Computed values

According to r²SCAN, AgSnGaF$_6$ (space group P312) (remark: without LO-TO splitting) has a highest optical phonon frequency at Γ of 513 1/cm.
At the HSE06 level, TaZnAl$_2$ (space group I$\bar{4}$m2) shows a K$_0$ of 134 GPa.
At the r²SCAN level, InAl$_5$Sb$_6$ (space group C222) (remark: without LO-TO splitting) shows a highest optical phonon frequency at Γ of 334 1/cm.
According to AM05, Cs$_2$SrMgBi$_2$ (space group P$\bar{4}$m2) (remark: without LO-TO splitting) has a highest optical phonon frequency at Γ of 175 1/cm.
At the PBEsol level, LiAuSn (space group P6$_3$/mmc) shows a cell volume per atom of 19 Å3/atom. In experiments on it, the volume is 19.01 Å³/atom (diffraction).
At the r²SCAN level, NaInSnO$_4$ (space group I$\bar{4}$) (on the lattice of NaInGeO4) shows a ⟨d$_{NN}$⟩ of 1.995 angstrom and an average Sn-site bond length (4 nearest neighbors) of 1.943 angstrom.
At the HSE06 level, V$_5$Pd (space group Cmmm) (at 1.5 GPa) shows a calculated band gap of 0.0 eV.
According to PBEsol+D3, SrPH (space group R3m) has a formation enthalpy of -0.9 eV per atom.
At the PET-OMAD-S (machine-learned potential) level, Sc$_3$ZnN (space group Pm$\bar{3}$m) shows a lowest zone-centre optic mode frequency (negative when imaginary) of 141.9 1/cm.
According to PET-OMat-S (machine-learned potential), Si$_3$Ge$_7$ (space group R3m) (-1% biaxial strain in the (0001) plane) (remark: without LO-TO splitting) has a highest optical phonon frequency at Γ of 466 1/cm.
At the HSEsol level, tetragonal SiS$_2$ (-3% uniaxial strain along [001]) shows a calculated band gap of 4.2 eV.
According to MACE-MPA-0+D3(BJ) (machine-learned potential), Cd$_3$Zn$_4$Se$_7$ (space group R3m) (+2% biaxial strain in the (0001) plane, other dimensions held) has a lowest zone-centre optic mode frequency (negative when imaginary) of 19.69 1/cm.
At the PBEsol level, SrLa2Hg3 (space group P4/mmm) (+4.5% shear strain between [100] and [001]) shows a calculated band gap of 0.0 eV.
According to PBEsol, ScGa$_2$AlN$_4$ (space group Pmm2) has an electron effective mass m* of 0.29 m₀.
At the r²SCAN level, ZnSe (-0.5% uniaxial strain along [110]) shows a Tr(κ$_L$)/3 at 300 K of 18.29 W/m-K and a direction-averaged lattice contribution to the thermal conductivity at 300 K with every element isotopically pure of 19.43 W/m-K. Measurements on unstrained ZnSe (F-43m) find a thermal conductivity of 19 W/(m K) (300 K).
According to r²SCAN, Pd3Se2 (space group R32) has a cell volume per atom of 19 Å3/atom.
According to PET-OMat-S+D3(BJ) (machine-learned potential), Cd4S3Te (space group Pm) has a formation enthalpy of -0.6 eV per atom.
At the PBEsol level, Ta$_2$VPd$_9$ (space group P$\bar{3}$m1) shows a formation energy referenced to the Pm$\bar{3}$m phases of VPd$_3$ and TaPd$_3$ of -60.42 meV per atom, an isotropic Poisson ratio (VRH) of 0.315, an aggregate compressional wave velocity V$_P$ of 5.196 km/s, a speed of sound (shear waves, polycrystal) of 2.702 km/s and a Debye temperature from elastic wave velocities of 366.8 K.
At the PBEsol level, La$_2$Ir$_2$GeSi (space group P4mm) shows a Hill-averaged shear modulus G$_H$ of 45.76 GPa, an aggregate Young's modulus Y (VRH) of 114.7 GPa, a C11 of 193.8 GPa, a C12 of 83.25 GPa, a C13 of 44.79 GPa and a C33 of 70.75 GPa.
According to r²SCAN, RbMgAsCl6 (space group P312) has a lowest zone-centre optic mode frequency (negative when imaginary) of 53.59 1/cm, a one-third of the trace of the high-frequency dielectric tensor of 2.940, a n$_∞$ (orientational average) of 1.715 and an optical birefringence (extraordinary minus ordinary) of -0.158.
According to PBEsol, ZnSnSb$_2$ (space group I$\bar{4}$2d) (+3.6% biaxial strain in the (001) plane) (remark: without LO-TO splitting) has a highest optical phonon frequency at Γ of 187 1/cm.
At the PBEsol level, SrCaLa$_2$Pt (space group P4/mmm) shows a density of electronic states g(E) within roughly 0.2 eV on either side of the Fermi level of 1.092 states/eV per atom, a Hill-averaged shear modulus G$_H$ of 16.52 GPa, an aggregate Young's modulus Y (VRH) of 43.33 GPa, a C11 of 77.04 GPa, a C12 of 32.46 GPa and a C13 of 18.57 GPa.
According to r²SCAN, BaS$_3$ (space group P$\bar{4}$2$_1$m) (+1% biaxial strain in the (001) plane) has a cell volume per atom of 25 Å3/atom. Experiment gives unstrained BaS3 (P21212) a volume of 24.16 Å³/atom (diffraction).
According to HSE06, Lu$_4$PAsBiSb (space group P2/m) has a lowest zone-centre optic mode frequency (negative when imaginary) of 58.51 1/cm.
At the LDA level, LiBa$_2$CuSb$_2$ (space group P$\bar{6}$m2) (remark: doubtful: it includes the strain energy of another functional's geometry) shows a formation enthalpy of -0.8 eV per atom.
At the PBEsol level, Ti4RhIn (space group P4/mmm) shows a cell volume per atom of 16 Å3/atom.
According to HSE06, Ta6As5P (space group P-62m) has a density of electronic states g(E) within roughly 0.4 eV on either side of the Fermi level of 0.121 states/eV per atom, a Hill-averaged shear modulus G$_H$ of 123.1 GPa, an aggregate Young's modulus Y (VRH) of 305.4 GPa, a C11 of 279.6 GPa, a C12 of 115.4 GPa and a C13 of 152.6 GPa.
At the PBEsol level, La4Se3O4 (space group Amm2) (-2.4% biaxial strain in the (010) plane, other dimensions held) shows a lowest zone-centre optic mode frequency (negative when imaginary) of 26.19 1/cm.
At the PBEsol level, Rb$_2$HfCl$_6$ (space group R$\bar{3}$) shows a one-third of the trace of the high-frequency dielectric tensor of 2.991, a n$_∞$ (orientational average) of 1.730, an optical birefringence (extraordinary minus ordinary) of 0.000 and a lowest zone-centre optic mode frequency (negative when imaginary) of 13.29 1/cm.
According to MACE-MPA-0 (machine-learned potential), SrAg$_2$Zn (space group R3m) has a formation enthalpy of -0.2 eV per atom.
According to evGW0@r²SCAN, BaBO$_3$ (space group P1) (at 4.5 GPa) has a calculated band gap of 5.8 eV.
According to DD-r²SCANH, Pb$_3$O$_4$ (space group Pbam) has a calculated band gap of 2.3 eV. Experiment gives Pb3O4 (red lead, P42/mbc) a band gap of 2.25 eV.